rhombohedral CaYIrRh3 in R3m, rhombohedral, +3.6% shear strain between [0001] and [1-100]; mBEEF; density of states within about 0.2 eV of the Fermi level 0.772 states/eV per atom; energy relative to the unstrained cell 4.067 meV/atom; shear stress 2.022 GPa
Ta2MoCN2 in Ama2; DFT (PBEsol); density of states within about 0.4 eV of the Fermi level 0.211 states/eV per atom; shear modulus (Hill average) 175.1 GPa; Young's modulus (Hill average) 443.6 GPa; Poisson's ratio (Hill average) 0.267; longitudinal speed of sound in a polycrystal 6.670 km/s; transverse speed of sound in a polycrystal 3.762 km/s
Zr3Si in I4/mmm; vdW-DF-cx; density of states within about 0.2 eV of the Fermi level 1.020 states/eV per atom; mean Fermi velocity 3.096 10⁵ m/s
monoclinic Ru4CuPtAl6 in C2/m, monoclinic; r²SCAN-L; volume 13.4 Å³/atom
CaCu2Sn2 in C2/m; rVV10; volume 22.1 Å³/atom
tetragonal AuAlSe2 in I-42d, tetragonal; DFT (PBEsol) (remark: without LO-TO splitting); highest zone-center phonon frequency 344 cm-1
Cu6Ga2N in Fm-3m; DFT (PBEsol); bulk modulus 144 GPa
tetragonal metallic rhodium in I4/mmm, tetragonal; TPSS; volume 14.1 Å³/atom; vs experiment: Rh (Fm-3m): volume 13.75 Å³/atom (diffraction)